{"formula": "Pt₅B₂(0 0 1) surface", "sg": "C2/c, No. 15", "case": "11.4 Å thick film", "xc": "HSE", "density of states within about 0.2 eV of the Fermi level [states/eV per atom]": 0.341}
{"formula": "Sn₃IrLa", "case": "(100)-cut slab, thickness t ≈ 10 Å (ordered-cell indices), Al substitution at the outermost Sn sites", "xc": "GGA-PBEsol", "work function [eV]": 4.0}
{"formula": "Cu₃Zr", "sg": "P6₃/mmc, No. 194", "xc": "optB88-vdW", "density of states within about 0.2 eV of the Fermi level [states/eV per atom]": 0.738}
{"formula": "Cu6GaO8", "sg": "I4/mmm", "case": "Co substituting for Cu, 1 in 12", "xc": "r²SCAN", "remark": "doubtful: the run may have ended in a false, metastable or unconverged electronic or spin state", "spin polarisation near the Fermi level [%]": 19.86, "net spin moment of the cell [μB]": 2.37}
{"formula": "PtSnS₂Se₂", "sg": "Cm, No. 8", "case": "two-dimensional crystal, 2 layers thick", "xc": "r²SCAN+D3(BJ)-ATM+SOC", "remark": "doubtful", "electron affinity [eV]": 4.6}
{"formula": "vacancy-ordered double perovskite Rb2SnBr6", "sg": "Fm-3m", "xc": "r²SCAN", "volume [Å³/atom]": 35}
{"formula": "CdZn2STe2", "sg": "Imm2", "case": "Cl substituting for S, 1 in 5", "xc": "HSE", "computed widest gap near the Fermi level [eV]": 1.646, "computed gap between filled and empty levels [eV]": 0.000}
{"formula": "Ni₅Pd₂Co₂", "case": "(100)-cut slab, thickness t ≈ 10 Å (ordered-cell indices), Pt substitution at the outermost Co sites", "xc": "BEEF-vdW", "density of states within about 0.2 eV of the Fermi level [states/eV per atom]": 1.387, "spin polarisation near the Fermi level [%]": -76.13, "largest spin moment on one atom [μB]": 1.823}
{"formula": "lanthanum sulfofluoride (LaSF)", "sg": "P4/nmm, No. 129", "xc": "HSE", "lattice constant a [Å]": 4.039, "lattice constant c [Å]": 6.984, "experimental value": "a = 4.04, c = 6.97 Å (diffraction)"}
{"formula": "BiSr₃Ba₃Sb₂Cl₃", "sg": "Cm, No. 8", "xc": "rev-vdW-DF2", "hole mass (harmonic mean over directions) [m_e]": 0.477}
{"formula": "NiIrScY(1 1 0) surface", "sg": "F-43m, No. 216", "case": "4.6 Å thick film", "xc": "r²SCAN", "work function [eV]": 3.1}
{"formula": "W3Cr2", "sg": "P4/mmm", "case": "(001) surface, 7.6 Å film", "xc": "r²SCAN", "work function [eV]": 4.4}
{"formula": "Mn2FeGa", "sg": "Fm-3m", "xc": "DFT-LDA", "density of states within about 0.2 eV of the Fermi level [states/eV per atom]": 0.793, "mean Fermi velocity [10⁵ m/s]": 1.928, "spin polarisation near the Fermi level [%]": 45.84, "largest spin moment on one atom [μB]": 2.716}
{"formula": "ScAgTiSeS3", "sg": "C2/m", "xc": "PET-OMAD-S (machine-learned potential)", "bulk modulus [GPa]": 74}
{"formula": "Ta4V3C7", "sg": "R-3m", "xc": "r²SCAN+SOC", "density of states within about 0.4 eV of the Fermi level [states/eV per atom]": 0.436}
{"formula": "Au₂La₃Si₄(0 1 0) surface", "sg": "C2/m, No. 12", "case": "4.2 Å thick film", "xc": "r²SCAN", "computed band gap [eV]": 0.0}